Crystal	Symmetry	Theory	Result	measured
PtGeSi	F-43m, cubic	DFT (r2SCAN)	density 9.59 g/cm³; energy above competing phases 145 meV/atom; cohesive energy 5.06 eV/atom; states at Fermi level 0.33 per eV per atom	-
RhGeTe	Pbca, orthorhombic	hybrid DFT (HSE06)	calculated band gap 0.66 eV	-
Sr3Ga2Ge4O14	P321	DFT (r2SCAN)	energy of formation -2.34 eV/atom	-
YAlO3	C2/c, monoclinic	DFT (r2SCAN)	volume 10.2 Å³/atom	YAlO3 (P63/mmc): volume = 12.34 Å³/atom (diffraction)